Computed values

Within r2SCAN, Sr<sub>5</sub>Ag<sub>2</sub>Ga (I4/mcm, No. 140) is found to have a B<sub>0</sub> of 25 GPa.
Within r2SCAN+rVV10, CsNdHgSe3 (Cmcm) is found to have a B<sub>0</sub> of 26 GPa.
YCr2Si2C (P4/mmm) was studied in r2SCAN, where its B<sub>0</sub> equals 155 GPa.
Within r2SCAN, RhAl7 (Fm-3m) is found to have a B<sub>0</sub> of 120 GPa.
La<sub>2</sub>IrPtC (P4/mmm, No. 123) was studied in r2SCAN, where its B<sub>0</sub> equals 116 GPa.
Within r2SCAN, BaSc<sub>4</sub>Zn<sub>5</sub> (P4/mmm, No. 123) is found to have a B<sub>0</sub> of 64 GPa.
Within r2SCAN, MgZrCuAu (F-43m, No. 216) is found to have a B<sub>0</sub> of 119 GPa.
CsPdH (Cmcm, No. 63) was studied in r2SCAN+rVV10, where its B<sub>0</sub> equals 21 GPa.
Ni<sub>2</sub>ScGeO<sub>6</sub> (P1, No. 1) was studied in r2SCAN+U, where its B<sub>0</sub> equals 205 GPa.
Mg<sub>7</sub>Ga<sub>4</sub> (P-6m2, No. 187) was studied in r2SCAN, where its B<sub>0</sub> equals 52 GPa.
Cu2ScCrO4 (P-3m1) was studied in r2SCAN+U, where its B<sub>0</sub> equals 161 GPa.
RuO2 (P21/c) was studied in r2SCAN, where its B<sub>0</sub> equals 255 GPa. Measurements on RuO2 (P42/mnm) find a bulk modulus of 270 GPa.
Ca<sub>2</sub>YZn<sub>9</sub> (R-3m, No. 166) was studied in r2SCAN, where its B<sub>0</sub> equals 70 GPa.
magnesium manganese(III) oxide (Cc, No. 9) was studied in r2SCAN+U, where its B<sub>0</sub> equals 164 GPa. Measurements on MgMn2O4 (tetragonal spinel, I41/amd) find a bulk modulus of 156 GPa (high-pressure synchrotron powder XRD).
HfZrAg3 (P4/nmm) was studied in r2SCAN, where its B<sub>0</sub> equals 124 GPa.
Sc<sub>4</sub>CoRh<sub>2</sub>Ga (R-3m, No. 166) was studied in r2SCAN, where its B<sub>0</sub> equals 118 GPa.